First-principles data

When Hf3V2Se10 (space group P-3m1) (+3% biaxial strain in the (0001) plane) is calculated with PBE+D3(BJ) (remark: doubtful), the electronic density of states near the Fermi level (within about 0.4 eV) is 0.591 states/eV per atom, the maximum site-projected spin moment is 0.000 μB, the elastic strain energy is 45.44 meV/atom and the electron spin polarization in an energy window around EF is 69.79 %.
We ran DFT-PBE on cubic MnFeTi4O8 (space group F-43m, #216) (biaxial ε∥ = -1%, (001) plane) and found that its electronic density of states near the Fermi level (within about 0.4 eV) is 0.592 states/eV per atom, its electron spin polarization in an energy window around EF is -51.05 % and its maximum site-projected spin moment is 4.223 μB.
We ran DFT-PBE on W2NbCN2 (space group Cm) (Cm order with 56% unlike pairs) and found that its electronic density of states near the Fermi level (within about 0.4 eV) is 0.385 states/eV per atom and its ΔE relative to the Pm configuration is 1.676 meV/atom.
We ran DFT-PBEsol on trigonal PdNi6Cu2Sn3 (space group P-3m1, #164) and found that its electronic density of states near the Fermi level (within about 0.4 eV) is 0.563 states/eV per atom.
We ran DFT-r2SCAN on hexagonal Mo5Ge3 (space group P63/mcm, #193) and found that its electronic density of states near the Fermi level (within about 0.4 eV) is 0.809 states/eV per atom.
When AlB3As4 (space group Imm2) is calculated with DFT (LDA), the electronic density of states near the Fermi level (within about 0.4 eV) is 0.156 states/eV per atom.
When orthorhombic HfTiV2O8 (space group C222, #21) is calculated with vdW-DF-cx (remark: doubtful), the electronic density of states near the Fermi level (within about 0.4 eV) is 0.425 states/eV per atom and the electron spin polarization in an energy window around EF is 89.61 %.
When hexagonal Nb5MoN6 (space group P-6m2, #187) is calculated with DFT-PBEsol, the electronic density of states near the Fermi level (within about 0.4 eV) is 0.196 states/eV per atom.
We ran r²SCAN+rVV10 on Ta5NbC6 (space group Pmmm) and found that its electronic density of states near the Fermi level (within about 0.4 eV) is 0.296 states/eV per atom.
We ran DFT-PBEsol on trigonal In3Al3N2As4 (space group P3m1, #156) and found that its electronic density of states near the Fermi level (within about 0.4 eV) is 0.117 states/eV per atom.
We ran DFT (LDA) on ScCo4Al8 (space group I4/mmm) (+1.6% biaxial strain in the (110) plane, other dimensions held) and found that its electronic density of states near the Fermi level (within about 0.4 eV) is 0.669 states/eV per atom.
In the lab, SrFeO2 (P4/mmm) shows an ordered moment of 3.6 μB (for Fe, at 10 K, by neutron diffraction, on a powder). When infinite-layer SrFeO2 (space group P4/mmm) (spins alternating (110) planes) is calculated with optB88-vdW, the electronic density of states near the Fermi level (within about 0.4 eV) is 0.391 states/eV per atom, the maximum site-projected spin moment is 3.296 μB and the relative energy vs. the run started from ferromagnetic order is 100.2 meV per Fe atom.